Calculated properties

Measurements on In3Lu (Pm-3m) find a = 4.553 Å (diffraction).
Q: What does DFT-LDA give for cubic In3Lu in Pm-3m?
A: The lattice parameter a is 4.468 Å, the density is 9.671 g/cc and the average nearest-neighbour interatomic distance is 3.159 Å.

Q: What does PBE+D3(BJ) give for orthorhombic BeBrCl in Pbam (-2% [001] uniaxial strain)?
A: The lattice parameter a is 5.395 Å, the b is 10.31 Å, the c-axis length is 5.230 Å, the density is 2.839 g/cc, the average nearest-neighbour interatomic distance is 2.075 Å and the min. Br–1NN distance is 2.182 Å.

Task: estimate the r²SCAN+D3(BJ) result for TaZrS3Te in P3m1 (at 0.5 GPa).
Answer: lattice parameter a 3.558 Å, c-axis length 12.42 Å, density 6.049 g/cc, average nearest-neighbour interatomic distance 2.566 Å and average Zr-site bond length (3 nearest neighbors) 2.503 Å

Q: What does DFT (PBEsol) give for cubic Fe4TbLu in F-43m?
A: The lattice parameter a is 7.038 Å, the density is 10.62 g/cc and the average nearest-neighbour interatomic distance is 2.631 Å.

Task: estimate the PBE+D3(BJ) result for NbWS4 in P-6m2 (+1% uniaxial strain along [11-20]).
Answer: lattice parameter a 3.225 Å, c-axis length 11.98 Å, density 6.189 g/cc, average nearest-neighbour interatomic distance 2.432 Å, min. Nb–1NN distance 2.447 Å and longest Nb bond length in the first coordination shell 2.454 Å

Q: What does DFT (PBE) give for CoPtPdMn in Pmmm (-1.6% uniaxial strain along [010])?
A: The lattice parameter a is 3.768 Å, the b is 3.781 Å, the c-axis length is 3.890 Å, the density is 12.45 g/cc, the average nearest-neighbour interatomic distance is 2.669 Å and the min. Co–1NN distance is 2.669 Å.

Q: What does DFT (PBEsol) give for cubic TiHfSrBaO6 in F-43m?
A: The lattice parameter a is 8.067 Å, the density is 6.925 g/cc and the average nearest-neighbour interatomic distance is 2.153 Å.

Task: estimate the DFT (PBEsol) result for rhombohedral Sn5C3 in R3m (at 2 gigapascals).
Answer: lattice parameter a 3.091 Å, c-axis length 52.14 Å, density 7.270 g/cc, average nearest-neighbour interatomic distance 2.188 Å and average first-shell bond length around the Sn site 2.276 Å

Q: What does DFT (PBEsol) give for InGa2As2Sb in P3m1 (+4.5% biaxial strain in the (0001) plane)?
A: The lattice parameter a is 4.407 Å, the c-axis length is 10.10 Å, the density is 5.140 g/cc, the average nearest-neighbour interatomic distance is 2.583 Å, the min. As–1NN distance is 2.468 Å and the longest As bond length in the first coordination shell is 2.675 Å.

In experiments on unstrained AgTi (tP4, P4/nmm), a = 4.11 Å.
Task: estimate the DFT (PBE) result for B11 AgTi (-0.75% (001) biaxial strain).
Answer: lattice parameter a 2.890 Å, c-axis length 8.302 Å, density 7.459 g/cc, average nearest-neighbour interatomic distance 2.838 Å, min. Ag–1NN distance 2.890 Å and longest Ag bond length in the first coordination shell 2.962 Å

Task: estimate the DFT (PBEsol) result for rhombohedral Ge5SiN8 in R-3m (-1.6% (0001) biaxial strain).
Answer: lattice parameter a 5.674 Å, c-axis length 14.17 Å, density 6.345 g/cc, average nearest-neighbour interatomic distance 1.890 Å, min. Ge–1NN distance 1.871 Å and longest Ge bond length in the first coordination shell 1.978 Å

Experiment gives MoN (hexagonal) a density of 9.18 g/cm³ (theoretical (full) density).
Task: estimate the DFT (PBEsol) result for hexagonal molybdenum mononitride in P63/mmc.
Answer: lattice parameter a 2.829 Å, c-axis length 11.29 Å, density 9.327 g/cc, average nearest-neighbour interatomic distance 2.144 Å, min. Mo–1NN distance 2.130 Å and longest Mo bond length in the first coordination shell 2.189 Å